Calculated properties

Formula, Symmetry, Case, measured, Theory, Volume [Å³ per atom]
tetragonal Ti2Si2AsTe, No. 129, -, -, r2SCAN, 17
β-ferric molybdate, -, -, -, r2SCAN, 16
ilmenite-type zinc metagermanate, -, -, -, r2SCAN+rVV10, 10
tetragonal TcTiHf, No. 107, without spin polarization, -, r2SCAN, 17
monoclinic VAl2Li2O5, No. 13, -, -, r2SCAN+U, 8
cubic Ir3Ag2O9, No. 197, -, -, r2SCAN, 14
monoclinic bismuth orthoborate (BiBO3), No. 14, -, volume = 13.07 Å³/atom (diffraction), r2SCAN, 14
orthorhombic copper iron sulfide (CuFeS2), No. 26, -, CuFeS2 (I-42d): volume = 18.22 Å³/atom (diffraction), r2SCAN, 18
hexagonal hafnium nitride (HfN), No. 194, without spin polarization, HfN (Fm-3m): volume = 11.53 Å³/atom (diffraction), r2SCAN, 12
triclinic SrH2S4, No. 2, -, -, rev-vdW-DF2, 20
A15 IrMo3, -, -, -, PBEsol, 15
Ca6NiCu5As6, P-62m, -, -, HSE06, 20
hexagonal Al3Li, No. 194, -, -, r2SCAN, 16
InGa3Te4, R3m, -, -, r2SCAN+rVV10, 32
triclinic Nb8BeCa7F48, No. 1, -, -, r2SCAN, 16
orthorhombic Ti2LuN2, No. 71, -, -, r2SCAN, 13
orthorhombic nickel orthoborate (Ni3(BO3)2), No. 58, -, volume = 9.07 Å³/atom (diffraction), r2SCAN+U, 9
orthorhombic Al6Fe, No. 63, -, -, r2SCAN, 15
monoclinic ZnCd3Mg2O6, No. 12, -, -, r2SCAN, 11
cubic ZnPd2Si, No. 225, -, -, r2SCAN, 14
hexagonal Sn2RuZr6, No. 189, -, -, r2SCAN, 22
BaCd17Zn18Se36, I-42m, -, -, HSEsol, 25
orthorhombic AsTe5, No. 65, -, -, r2SCAN+rVV10, 30
TiV4Ge3, I4/mcm, -, -, r2SCAN, 14
orthorhombic ZnMgAs2, No. 29, -, -, r2SCAN+rVV10, 20
tetragonal diiron arsenide (Fe2As), No. 129, -, volume = 13.10 Å³/atom (diffraction), r2SCAN, 14
rhombohedral Y3SbS6, No. 148, -, -, r2SCAN+rVV10, 25
tetragonal AlNaSi, No. 129, -, volume = 21.03 Å³/atom (diffraction), r2SCAN, 20
tetragonal MgLi2SiTe4, No. 121, -, -, r2SCAN+rVV10, 30
tetragonal MgSr2O2Cl2, No. 139, -, -, r2SCAN+rVV10, 18
trigonal GaSCl, No. 164, -, -, optB86b-vdW, 24
cubic Zn3Si5C2N6, No. 217, -, -, r2SCAN, 10